Al2O3 (R-3), +1% uniaxial strain along [0001]; PBE+D3(BJ) (remark: without LO-TO splitting); highest Γ-point phonon frequency 724 cm^-1 [experimental value: unstrained Al2O3 (corundum, R-3c): highest zone-centre phonon = 751 cm⁻¹ (ceramic, Raman backscattering)]